Calculated properties

Q: What does r2SCAN give for intermetallic Fe3Ni (#123)?
A: The density is 8.10 g/cc, the ΔE vs. competing phases is 42 meV/atom, the cohesion energy is 4.69 eV atom⁻¹ and the N(EF) is 0.64 per eV per atom.

Task: estimate the r2SCAN+rVV10 result for NaLiInGaTe4 (#82).
Answer: mean atomic volume 33.3 Å^3/atom

Task: estimate the r2SCAN+U result for actinium nickel iron oxide (Ac2NiFeO6) (#148).
Answer: ΔEf -2.66 eV atom⁻¹

Task: estimate the r2SCAN+rVV10 result for hafnium niobium oxide (Hf2Nb2O9) (#46).
Answer: density 8.53 g/cc, ΔE vs. competing phases 8 meV/atom and cohesion energy 7.40 eV atom⁻¹

Q: What does PBE give for Hf2TiIr5B2 (P4/mbm)?
A: The mean atomic volume is 14.1 Å^3/atom.

Task: estimate the r2SCAN+rVV10 result for sodium copper tantalum telluride (Na2CuTaTe4) (#23).
Answer: density 5.49 g/cc, ΔE vs. competing phases 110 meV/atom and cohesion energy 3.61 eV atom⁻¹

When MnO2 (P42/mnm) is measured, the formation enthalpy is -520 kJ/mol, or -1.8 eV/atom (298 K, Kubaschewski thermochemical tables).
Task: estimate the r2SCAN+U result for MnO2 (Pbcn).
Answer: ΔEf -1.82 eV atom⁻¹

Task: estimate the r2SCAN+U result for calcium lanthanum manganese oxide (Ca3LaMn3O9) (#1).
Answer: density 4.64 g/cc and ΔE vs. competing phases 94 meV/atom

Task: estimate the HSE06 result for LaSI (R-3m).
Answer: calculated bandgap energy 3.45 eV

Task: estimate the r2SCAN result for lanthanum copper sulfide (La5CuS4) (#8).
Answer: largest atom-resolved magnetic moment 0.15 Bohr magnetons, μ_0M_s 0.00 T, abs((N_↑ − N_↓)/(N_↑ + N_↓)) at EF 0.0 % and energy advantage of parallel spin alignment over the best alternative arrangement -7 meV per magnetic atom

Q: What does r2SCAN+rVV10 give for calcium magnesium zinc phosphide (CaMg4ZnP4) (#156)?
A: The mean atomic volume is 19.7 Å^3/atom.

Task: estimate the PBE result for TeSeO4 (#46).
Answer: ΔEf -0.86 eV atom⁻¹

Q: What does r2SCAN give for CsRbPd2Cl6 (Fm-3m)?
A: The mean atomic volume is 24.7 Å^3/atom.

Task: estimate the r2SCAN+U result for manganese iron niobium oxide (Mn2FeNbO6) (#146).
Answer: largest atom-resolved magnetic moment 4.15 Bohr magnetons, μ_0M_s 0.52 T and energy advantage of parallel spin alignment over the best alternative arrangement -119 meV per magnetic atom

Q: What does DD-r2SCANH with spin-orbit coupling give for CsAlI4 (I-4)?
A: The calculated bandgap energy is 5.71 eV.

Task: estimate the r2SCAN result for europium lutetium beryllium silicide (Eu2LuBe2Si4) (#38).
Answer: magnetization M 1.62 μB per atom

Q: What does r2SCAN give for rubidium osmium oxide (RbOsO3) (#201)?
A: The ΔEf is -1.43 eV atom⁻¹.

Task: estimate the r2SCAN result for manganese zirconium tungsten iodide (Mn2ZrW2I14) (#1).
Answer: largest atom-resolved magnetic moment 4.44 Bohr magnetons, μ_0M_s 0.00 T and energy advantage of parallel spin alignment over the best alternative arrangement -62 meV per magnetic atom

Task: estimate the r2SCAN result for magnesium nickel hydride (Mg2Ni2H) (#123) (element: H).
Answer: hull distance of the fully H-depleted structure 54 meV/atom

Task: estimate the r2SCAN result for Fe4AsP (#6).
Answer: mean atomic volume 12.4 Å^3/atom

Task: estimate the r2SCAN result for intermetallic Rb2AuSn (#115).
Answer: magnetization M 0.00 μB per atom

Task: estimate the r2SCAN result for Li4B3N3Se2 (#155).
Answer: mean atomic volume 15.0 Å^3/atom

Q: What does r2SCAN+rVV10 give for BaRh2Ge2 (I4/mmm)?
A: The magnetization M is 0.00 μB per atom.

Task: estimate the r2SCAN result for BaSr(CO3)2 (#167).
Answer: density 3.69 g/cc, ΔE vs. competing phases 55 meV/atom and cohesion energy 6.01 eV atom⁻¹